r²SCAN gives Mg$_{2}$Ti$_{3}$Ta$_{4}$N$_{9}$ (magnesium titanium tantalum nitride) (R-3m, rhombohedral) a volume of 10.2 Å³ per atom.
r²SCAN gives Cu$_{2}$GeO$_{3}$ (Pma2, orthorhombic) a volume of 14.8 Å³ per atom.
r²SCAN predicts that Pt$_{8}$GaAlGe$_{6}$ (platinum gallium aluminum germanide) (Pm, monoclinic) has a volume of 16.2 Å³ per atom.
r2SCAN+rVV10 predicts that Pd2Ta5Mo2N6 (P3m1) has a volume of 11.6 Å³ per atom.
r²SCAN gives ScMgHf$_{14}$C$_{8}$N$_{8}$ (Pm, monoclinic) a volume of 12.0 Å³ per atom.
r2SCAN+rVV10 gives cadmium tin arsenide (Pbam, orthorhombic) a volume of 28.6 Å³ per atom.
r²SCAN predicts that LiTa$_{2}$N$_{3}$ (lithium tantalum nitride) (Pmmn, orthorhombic) has a volume of 10.1 Å³ per atom.
r2SCANh gives NaSr4GaAs2Te3 (P21/c) a volume of 31.9 Å³ per atom.
r²SCAN gives YMgAlSiO$_{6}$ (Ibca, orthorhombic) a volume of 10.5 Å³ per atom.
r2SCAN+rVV10 predicts that HgBeO$_{2}$ (mercury beryllium oxide) (P-1, triclinic) has a volume of 12.7 Å³ per atom.
r2SCAN+rVV10 predicts that Sr$_{3}$AlN$_{3}$ (strontium aluminum nitride) (C2/m, monoclinic) has a volume of 16.7 Å³ per atom.
r²SCAN predicts that intermetallic Mn$_{2}$Co$_{5}$Ir$_{13}$ (P4/mmm, tetragonal) has a volume of 13.3 Å³ per atom.
HSE06+D3 gives tungsten disulfide (P-6m2, hexagonal) a volume of 18.4 Å³ per atom. When WS2 (R3m) is measured, the volume is 17.74 Å³/atom (diffraction).
r²SCAN predicts that ScAlSF$_{4}$ (P4/mmm, tetragonal) has a volume of 14.2 Å³ per atom.
r²SCAN gives ZnAu$_{2}$O$_{4}$ (zinc gold oxide) (Fddd, orthorhombic) a volume of 13.7 Å³ per atom.
r2SCAN+rVV10 predicts that Al6CrO12 (R-3) has a volume of 8.7 Å³ per atom.
r²SCAN predicts that intermetallic Li$_{6}$Cu$_{7}$ (R-3m, rhombohedral) has a volume of 13.7 Å³ per atom.
r²SCAN predicts that CaHgO$_{2}$ (calcium mercury oxide) (P6$_{3}$/mmc, hexagonal) has a volume of 17.2 Å³ per atom.
r²SCAN predicts that YZrSiAsS$_{2}$ (P4/nmm, tetragonal) has a volume of 18.8 Å³ per atom.
r²SCAN predicts that PtZr4C2Cl3 (C2/m) has a volume of 18.2 Å³ per atom.
r²SCAN gives Ba$_{4}$PdPt$_{3}$Si$_{4}$ (barium palladium platinum silicide) (R3, rhombohedral) a volume of 24.9 Å³ per atom.
HSE06 gives MgNiO$_{2}$ (magnesium nickel oxide) (P4/mmm, tetragonal) a volume of 9.2 Å³ per atom.
GGA-PBEsol gives Na3Sc8Zr3S16 (R3m) a volume of 19.5 Å³ per atom.
r2SCAN+U gives Ba$_{6}$Nd$_{2}$YMo$_{3}$O$_{18}$ (C2/m, monoclinic) a volume of 15.4 Å³ per atom.